Compound & Symmetry & System & Functional & Calculated E$_{g}$ [eV] & expt. \\
\hline
InI & Cmcm & (001) surface, 9.3 Å film & HSE06@PBE & 2.3 & - \\
CdAs2O6 & P-31m & - & HSE06@PBE & 3.9 & - \\
(010) orthorhombic MoPAs surface & Cmc2$_{1}$ & 11.6 Å film & DFT (PBEsol) & 0.0 & - \\
(001) tetragonal magnesium difluoride surface & - & 4.5 Å film & HSE06@PBE & 7.8 & bulk MgF2 (P42/mnm): band gap = 12.4 eV (reflectance) \\